Calculated properties

As3LiSi6 (Cc), temperature: 300, grain: 50
functional: Boltzmann equation in r2SCAN
BTE-calculated mean phonon thermal conductivity κph at 300 K using the r²SCAN functional: 14.84 W/m-K
minimum principal component of κph(300 K) from the BTE at the r²SCAN level: 11.32 W/m-K
κL anisotropy (max/min) at 300 K from the r²SCAN phonon BTE: 1.69
mean phonon Γ/ω at 300 K (r2SCAN BTE): 0.5 %
ratio of coherence conductivity κc to total lattice thermal conductivity κL at 300 K (BTE with the r2SCAN functional): 1 %
r2SCAN lattice thermal conductivity at 300 K for a grain size of 50 nm: 4.2 W/m-K

H3NbTi (Aem2), element: H
functional: PET-OMat, harmonic (on a structure that the potential relaxed and DFT didn't)
wavenumber of the lowest-lying q = 0 optical phonon computed with an ML potential (negative for an unstable mode): -38 cm⁻¹
MLIP highest zone-center phonon frequency without the non-analytical correction: 1350 cm⁻¹
minimum phonon frequency over cell-doubling q-points with a machine-learned interatomic potential (negative values denote imaginary frequencies): -50 cm⁻¹
largest imaginary phonon frequency from a machine-learning potential (given as negative, 0 if none): -50 cm⁻¹
MLIP maximum phonon frequency: 1385 cm⁻¹

Br2H4InN (P-4m2)
functional: r2SCAN+rVV10
net magnetic moment μ: 0.00 μ_B/atom

HfO4Pb (Pca21)
functional: DFT-r2SCAN
enthalpy of formation: -2.36 eV atom⁻¹

S2SnSr (P4/mmm)
functional: DFT-r2SCAN
volume per atom: 26.1 Å³/atom

Y2BiSc3O9 (P63cm)
functional: DFT-r2SCAN
volume per atom: 13.7 Å³/atom

Mo5OsRe2 (Pmm2)
functional: DFT-r2SCAN
density: 14.12 g/cm³
formation energy with respect to competing phases: 43 meV atom⁻¹
E_coh: 6.41 eV atom⁻¹
DOS at the Fermi level: 0.86 per eV per atom

SbSr3Te3Y (P4/mmm), gap: HSE06, wavelength: 589, thickness: 500
functional: r2SCAN with spin-orbit coupling, by independent particles and with the shift to HSE06's gap, where absorption reaches 1 per μm
E(α = 1 μm⁻¹) with SOC: 0.49 eV

Pt3Se8V2 (Pbam)
functional: DFT-r2SCAN
net magnetic moment μ: 0.00 μ_B/atom

AsNiP (Cc)
functional: DFT-r2SCAN
static dielectric constant κ: 24.8

scheelite-type INaO4 (I41/a)
functional: DFT-r2SCAN
high-frequency dielectric constant: 2.99
lowest optical phonon frequency: 97 cm⁻¹
top of the phonon spectrum at Γ with the LO–TO correction applied: 873 cm⁻¹
frequency of Na vibrating in phase with its periodic images: 150 cm⁻¹

Bi2InPSe3 (P3m1)
functional: r2SCAN+rVV10
net magnetic moment μ: 0.00 μ_B/atom

Cl3RbSn (Cmcm)
functional: r2SCAN+rVV10
enthalpy of formation: -1.66 eV atom⁻¹

AlI5Sb (C2)
functional: r2SCAN+D4
theoretical minimum vertical gap between the valence and conduction bands: 1.98 eV

Br2Ge4InSe (P-3m1)
functional: r2SCAN+rVV10
density: 4.98 g/cm³
formation energy with respect to competing phases: 74 meV atom⁻¹
E_coh: 3.44 eV atom⁻¹

LaCoSi3 (I4mm)
functional: DFT-r2SCAN
volume per atom: 16.7 Å³/atom

O7Sr3Zr2 (Cmc21)
functional: r2SCAN+rVV10
volume per atom: 14.7 Å³/atom

Cs2Nb2OSe5 (P21)
functional: r2SCAN+rVV10
volume per atom: 31.1 Å³/atom

KNO3 (R3m)
functional: DFT-r2SCAN
volume per atom: 15.1 Å³/atom
experiment: volume = 15.04 Å³/atom (123 K, diffraction)

As2Ir2K (I4/mmm)
functional: isotropic Eliashberg theory in PBEsol
Tc (isotropic Migdal–Eliashberg): 0.0 K

IO3Rb (Cmc21)
functional: DFT-r2SCAN
density: 4.62 g/cm³
formation energy with respect to competing phases: -114 meV atom⁻¹
E_coh: 3.11 eV atom⁻¹
experiment: IO3Rb (R3m): density = 4.56 g/cm³

Na2O5Si2 (Cc)
functional: r2SCAN+rVV10
net magnetic moment μ: 0.00 μ_B/atom

AgO3Ta (R-3c)
functional: DFT-r2SCAN
high-frequency dielectric constant: 5.92
lowest Γ-point optical vibrational wavenumber: 50 cm⁻¹
top of the phonon spectrum at Γ with the LO–TO correction applied: 927 cm⁻¹
average frequency ω_avg of the polar lattice vibrations: 55 cm⁻¹

K2NaO4P (I-4)
functional: DFT-HSE06
theoretical Eg: 6.03 eV